Computed values

compound  space group  system  method  remark  result  experiment
ordered CaTe0.75S0.25  P-43m, no. 215  -  r²SCAN+rVV10  -  crystal density 2.99 g/cm^3; energy above the lowest-energy combination of other phases 350 meV/atom; cohesion energy 4.15 eV/atom  -
cubic antiperovskite Ca3BiN(110) slab  -  -  DFT (r2SCAN)  on (110), nearest to Ca and N  EFS(H2 dissociation, adjacent fragments, r²SCAN) -1.96 eV  -
Ga3BN4  Cm  -  r²SCAN+rVV10  -  crystal density 5.80 g/cm^3; energy above the lowest-energy combination of other phases 259 meV/atom; cohesion energy 4.95 eV/atom  -
Ta2V3Ru  P63/mmc, no. 194  -  r²SCAN+rVV10  -  theoretical E_gap 0.00 eV  -
Ge2Sb2Se5  P-3m1, no. 164  -  r²SCAN+rVV10  -  modulus of elasticity in shear 28 GPa; modulus of elasticity in tension 68 GPa  -
B1 MnO  -  -  r²SCAN+U  -  highest magnetic moment on any atom 4.25 Bohr magnetons; saturation magnetic polarisation Js 0.00 T; min(E_non-FM) − EFM -71 meV per magnetic atom  ordered moment 4.79 μB (for Mn)
CrO(PO4)  P4/n, no. 85  -  r²SCAN+U+rVV10  -  average volume per atom 10.9 Å³ per atom  -
TlCuHfS3  Cmcm, no. 63  -  hybrid DFT (HSE06)  -  theoretical E_gap 1.79 eV  -
Sr2ZnSi2O7  P-421m  -  r²SCAN+rVV10  -  magnetization M 0.00 μB/atom  -
La2Fe2Ge2N  C2/m, no. 12  -  DFT (r2SCAN)  -  E_f -0.78 eV/atom  -
InNb2O6  C2/m, no. 12  -  DFT (r2SCAN)  -  magnetization M 0.00 μB/atom  -
rock-salt ZrN  Fm-3m, no. 225  -  DFT (r2SCAN)  -  E_f -1.94 eV/atom  formation enthalpy -372 kJ/mol (298 K)
BiNbO4  Pnna  (101) surface  the study of adsorption in HSE06+D4 (starting from r²SCAN's structures)  -  ΔE_ads(CO) at the HSE06-D4 level -0.39 eV  -
ScAlN2  Pna21  -  hybrid DFT (HSE06)  -  theoretical E_gap 4.30 eV  -
Sc6TeO12(0001) slab  R-3, no. 148  -  the study of adsorption in HSE06+D4 (starting from r²SCAN's structures)  -  HSE06+D4 adsorption energy of hydrogen 0.324 eV  -
SmCdGa  P-62m  -  DFT (r2SCAN)  -  crystal density 8.04 g/cm^3; energy above the lowest-energy combination of other phases -14 meV/atom; Fermi-level density of states 0.12 per eV per atom  -
Ag3PTe4  Pmn21, no. 31  neutral Ag vacancy, under silver-rich conditions  DFT (r2SCAN)  -  defect formation energy 0.12 eV  -
tetragonal YOF  P4/nmm, no. 129  -  an estimate of Ce³⁺'s light (PBEsol ΔSCF and a learned potential's force constants, scaled to measurement)  -  predicted energy of the 5d–4f luminescence of Ce³⁺ 3.43 eV  -
Mg2ZnO3  Cmc21, no. 36  H at an interstitial site  the study of a defect (r²SCAN, against HSE06's band edges)  -  defect formation energy at mid-gap under the most favorable growth conditions 0.66 eV  -
V2Fe3Ge  P63/mmc, no. 194  -  DFT (r2SCAN)  -  bulk modulus B0 121 GPa  -
L21 Fe2MnGe(100) slab  -  -  DFT (r2SCAN)  -  surface energy σ 2.00 J/m^2  -
ordered Hg0.125Cd0.875Te  F-43m, no. 216  -  DD-RSH-CAM with spin-orbit coupling  -  theoretical E_gap 1.35 eV  -
face-centered cubic Hf(111) slab  -  -  DFT (r2SCAN)  -  surface energy σ 1.81 J/m^2  -
Cd15Be8RuO24  P1  (13-1) surface  DFT (r2SCAN)  may be polar  surface energy σ 0.86 J/m^2  -